Hf2Zr3Pt3 (P63/mcm) by DFT (r2SCAN) -> calculated band gap E_g 0.00 eV
2H-WTe2 by G0W0@r2SCAN, with spin-orbit coupling where it matters, averaged at 300 K, over all directions -> average electron effective mass (G0W0) 0.53 mₑ
CuS2 (P-421m) by DFT (r2SCAN) -> v_F (rms) 3.12 10⁵ m/s, a-axis plasma frequency 3.01 eV, ω_p,b 3.01 eV, ω_p (E ∥ c) 2.95 eV, mean in-plane plasma energy ħω_p from r²SCAN 3.01 eV
Ca5Sm2Rh(201) slab (C2/m) by DFT (r2SCAN) -> specific surface energy 0.52 J/m²
Be2Si2C3 (I-4m2), carriers: electrons by a model fitted to full electron-phonon transport (PBEsol, on bands fitted to HSE06's) -> highest direction-averaged electron power factor (PF), modelled by a fit to full matrix elements 66 μW/(cm K²)
CsAlS2 (C2/c) by DFT (r2SCAN) -> net magnetization 0.00 μB/atom
CaY4As4Te (I4/m) by DFT (r2SCAN) -> formation energy per atom -1.76 eV per atom
Sc3HfN4 (Cmmm) by DFT (r2SCAN) -> formation energy per atom -2.18 eV per atom
CsBa2SiO4F (I4/mcm) by DD-RSH-CAM with spin-orbit coupling -> calculated band gap E_g 7.91 eV
GaP (Pnnm), temperature: 300, bands: hse06, carriers: holes, doping: 19 by strained cells' levels (r2SCAN, without spin-orbit coupling) -> deformation potential constant for holes 2.2 eV
wolframite-type ScNbO4 (P2/c) by DFT (r2SCAN) -> calculated min. direct gap 4.05 eV; vs measured: band gap = 4.8 eV (monoclinic wolframite-type, powder, UV-vis diffuse reflectance)
WO2 (P63/mmc), temperature: 300 by r2SCAN+rVV10 -> r2SCAN-BTE phonon thermal conductivity at 300 K, maximised over all directions 257.95 W/m·K, κ_L (avg., isotopically pure, 300 K, r2SCAN-BTE) 185.40 W/m·K, r2SCAN BTE 4ph share of heat-carrying phonon scattering at T = 300 K 2.0 %, thermal-conductivity-weighted median phonon mean free path at 300 K from r2SCAN BTE calculations 224.3 nm, lattice thermal conductivity κ_a at 300 K from r2SCAN BTE calculations 257.95 W/m·K, κ_L along b at 300 K (r2SCAN, phonon BTE) 257.95 W/m·K
NaN3 (I4/mcm) by r2SCAN, quasi-harmonic to first order -> r²SCAN orientation-averaged coefficient of linear thermal expansion at 300 K 51.0 ppm/°C, mode-averaged Grüneisen parameter at 300 K calculated with the r²SCAN functional 2.02, α_V B_T (300 K, r²SCAN) 4.70 MPa/K
TiNi2In2 (P-3m1) by DFT (r2SCAN) -> ρ 7.96 g/cm3, signed distance to the hull of all other phases (positive above) 46 meV/atom, cohesive energy (E_coh) 4.03 eV per atom, DOS at E_F 0.29 per eV per atom
ZnZrTe (P4/nmm) by r2SCAN+rVV10 -> shear modulus of elasticity 21 GPa, elastic modulus 58 GPa
ZnAs (P21/c), temperature: 300, bands: hse06, carriers: electrons, doping: 19 by AMSET without the carriers' screening of phonons (r2SCAN's bands fitted to HSE06's, with spin-orbit coupling) -> thermoelectric power from AMSET for 10¹⁹ electrons/cm³ at 300 K -106 μV K⁻¹, peak n-type thermoelectric power factor S²σ at 300 K from AMSET 13.7 μW/(cm K²), AMSET power factor at 300 K and optimal electron doping along the most favourable axis 14.5 μW/(cm K²), n-type power factor anisotropy at 300 K (AMSET, best-axis peak over worst-axis value at the same doping) 1.2, peak n-type ZT at 300 K with an assumed lattice thermal conductivity 0.30
Na2TaN2 (P-3m1) by DFT (PBEsol) -> volume per atom 15.0 Å3/atom
schiavinatoite (NbBO4), temperature: 300 by hybrid DFT (HSE06) -> κ_L along the highest-κ_L direction (BTE, HSE06, 300 K) 49.69 W/m·K, mean lattice contribution to the thermal conductivity at 300 K with all elements monoisotopic (Boltzmann equation, HSE06) 40.79 W/m·K, 4ph share of the total scattering rate of heat-carrying phonons at 300 K (HSE06 phonon BTE) 2.3 %, MFP below which phonons contribute 50% of κ_lat at 300 K (HSE06, BTE) 110.6 nm, 300 K lattice thermal conductivity (LTC) along a from the Peierls–Boltzmann equation using HSE06 36.06 W/m·K, b-axis lattice thermal conductivity at 300 K (HSE06, phonon BTE) 36.06 W/m·K
NaAcS2(105) slab (I41/amd) by r2SCAN+rVV10 -> specific surface energy 0.65 J/m²
Ta3Re(112) slab (Immm) by DFT (r2SCAN) -> WF 4.73 eV
MnScO3 (P63cm) by r2SCAN+U -> formation energy per atom -3.00 eV per atom
WO3 (P21/c), temperature: 900, bands: hse06, carriers: electrons, doping: 19 by r2SCAN's bands fitted to HSE06's (with spin-orbit coupling) -> E_g used (HSE06+SOC) 2.97 eV
ScBe6C4 (R-3m) by DFT (r2SCAN) -> B_0 195 GPa
TlBiZr2Se6 (R-3) by DFT (r2SCAN) -> ρ 5.31 g/cm3, signed distance to the hull of all other phases (positive above) 20 meV/atom, cohesive energy (E_coh) 4.22 eV per atom
Si16BC14N(010) slab (P1) by DFT (r2SCAN) (remark: may be polar) -> specific surface energy 2.99 J/m²
Na2AuP (Cmcm) by DFT (r2SCAN) -> volume per atom 21.3 Å3/atom
ordered Cu3Ta0.5Nb0.5Te2Se2 (F-43m), temperature: 300 by Boltzmann equation in PET-MAD, on a structure that the potential relaxed and DFT didn't -> orientationally averaged κ_ph at T = 300 K from the BTE with MLIP force constants 4.18 W/m·K, largest principal value of the lattice thermal conductivity tensor at 300 K (machine learning interatomic potential, phonon BTE) 4.18 W/m·K, LTC in the most thermally resistive direction at 300 K from the phonon Boltzmann equation with MLIP force constants 4.18 W/m·K, κ_L anisotropy (max/min) at 300 K from the phonon BTE with an ML potential 1.00, average lattice thermal conductivity without isotope scattering at 300 K from the Boltzmann transport equation with a machine-learned interatomic potential 4.25 W/m·K, average phonon linewidth-to-frequency ratio at 300 K from the Boltzmann transport equation with a machine-learned interatomic potential 1.84 %
Ba2OI2 (Ibam) by r2SCAN+rVV10 -> volume per atom 35.4 Å3/atom
InSn4(21-30) slab (P6/mmm) by DFT (r2SCAN) -> WF 4.13 eV
ordered ZnSnSb1.5As0.5 (C2) by r2SCAN+rVV10 -> volume per atom 29.4 Å3/atom
ordered Cd0.5Zn0.5Sb (Pca21) by strained cells' levels (r2SCAN, without spin-orbit coupling) -> deformation potential constant for holes 1.8 eV
Mg2NiCuSnSb (R3m) by r2SCAN+rVV10 -> B_0 84 GPa